First-principles data

## Ba4Bi2O in P21/m
r2SCAN+rVV10 results
electron density of states mass: 0.27 m_e
effective density of conduction states at 300 K: 3.4e+18 per cm³
distance to the next conduction band: 0.46 eV
hole mass: 0.69 m_e
hole density of states mass: 1.5 m_e
effective density of valence states at 300 K: 4.6e+19 per cm³

## Na3DyBi2Se6 in C2/m
r2SCAN+rVV10 shifted to the HSE06 gap results
remark: 4f levels left out
theoretical onset above band gap: 0.50 eV
onset of direct absorption at 10 per μm: 2.97 eV
direct absorption at 589 nm: 0.00 per μm
efficiency of an ideal solar cell 0.5 μm thick by direct absorption: 5.7 %

## MgZn3Ga in P21/m
r2SCAN meta-GGA results
permittivity at 633 nm (ε1): -18
permittivity at 633 nm (ε2): 37

## Cu5(SeO3)4Cl2 in P21/c
r2SCAN+U results
volume: 15.0 Å³/atom
experiment: volume = 14.88 Å³/atom (293 K, diffraction)

## CaMnPd6 in P4/mmm
r2SCAN meta-GGA results
formation energy: -0.43 eV/atom

## LuWO4 in P2/c
r2SCAN+U results
hole mass (at 11° from the normal to the bc plane): 1.1 m_e
hole mass (at 11° from c): 2.1 m_e
hole mass (along b): 2.4 m_e

## CaIr4Zn8 in I4/mmm
r2SCAN meta-GGA results
colour CIELAB (L*): 72
colour CIELAB (a*): 5
colour CIELAB (b*): 10
colour CIELAB (C*): 11

## La2YAu2Zn2Si4 in Immm
r2SCAN meta-GGA results
theoretical band gap: 0.00 eV

## MgPd5As in P4/mmm
r2SCAN meta-GGA results
formation energy: -0.53 eV/atom

## Tl4AtCl3 in Cmmm
HSE06 hybrid DFT results
theoretical band gap: 2.40 eV

## GaGe2Bi in I-42d
r2SCAN+rVV10 results
reflectance (450 nm): 47 %
reflectance (550 nm): 41 %
reflectance (633 nm): 42 %
reflectance (650 nm): 43 %

## Ba3SrPt3 in R-3
r2SCAN meta-GGA results
field gradient Vzz (Ba): 5.08 ×10²¹ V/m²
field gradient's asymmetry (Ba): 0.95
quadrupole coupling size (Ba): 29.0 MHz
highest NQR line (Ba): 16.5 MHz
field gradient Vzz (Sr): 6.38 ×10²¹ V/m²
field gradient's asymmetry (Sr): 0.00

## Sc4Ir5Ga in P4/mmm, 193Ir nuclear gamma resonance (NGR) spectrum
r2SCAN meta-GGA results
mean isomer shift against Ir metal: 0.57 mm/s

## HfGa in Cmcm
r2SCAN meta-GGA results
reflectance (450 nm): 37 %
reflectance (550 nm): 44 %
reflectance (633 nm): 46 %
reflectance (650 nm): 47 %

## Rh2CrSb in I4/mmm
r2SCAN meta-GGA results
net magnetic moment: 0.00 μB/atom

## C6H8Cl4N4Pd in P21/c
r2SCAN+rVV10 shifted to the HSE06 gap results
refractive index at long wavelengths: 1.85
electronic permittivity: 3.43
refractive index at 589 nm: 1.90
birefringence at long wavelengths: 0.393
birefringence at 589 nm: 0.436
Abbe number: 24

## CrCoPt2 in P4/mmm
r2SCAN meta-GGA results
states at the Fermi level per eV per atom of its element (Cr 3d): 0.70
states at the Fermi level per eV per atom of its element (Co 3d): 0.63
states at the Fermi level per eV per atom of its element (Pt 5d): 0.39

## Sr2Ni4ZnAs3 in P-4m2
r2SCAN meta-GGA results
electrons per atom (filled shells, As 4p): 4.2
band centre from the Fermi level (filled shells, As 4p): -3.84 eV

## Au5In2Sb2 in P-1
r2SCAN meta-GGA results
electrons per atom (filled shells, Sb 5s): 1.8
band centre from the Fermi level (filled shells, Sb 5s): -9.30 eV
electrons per atom (filled shells, Sb 5p): 3.3
band centre from the Fermi level (filled shells, Sb 5p): -3.49 eV

## VAl in Pmma
r2SCAN meta-GGA results
formation energy: -0.27 eV/atom

## Ta3VMoSe10 in R3m
r2SCAN+rVV10 results
quadrupole coupling size (Mo): 4.35 MHz
highest NQR line (Mo): 1.31 MHz

## Ti2MoFe5B2 in P4/mbm
r2SCAN meta-GGA results
plasma frequency: 1.02 eV
rms Fermi velocity: 2.29 ×10⁵ m/s
resistivity times mean free path: 113 ×10⁻¹⁶ Ω m²
lowest plasma frequency: 0.96 eV
highest plasma frequency: 1.05 eV
resistivity times mean free path along best axis: 106 ×10⁻¹⁶ Ω m²

## Ti4GaGe7 in I-4m2
r2SCAN meta-GGA results
elastic constant (C11): 244 GPa
elastic constant (C12): 89.4 GPa
elastic constant (C13): 56.2 GPa
elastic constant (C33): 192 GPa
elastic constant (C44): 83.3 GPa
elastic constant (C66): 113 GPa

## Ba2SrAl in P4/mmm
r2SCAN meta-GGA results
electrons per atom (filled shells, Ba 5p): 6.0
band centre from the Fermi level (filled shells, Ba 5p): -14.28 eV
electrons per atom (filled shells, Al 3p): 2.9
band centre from the Fermi level (filled shells, Al 3p): -0.97 eV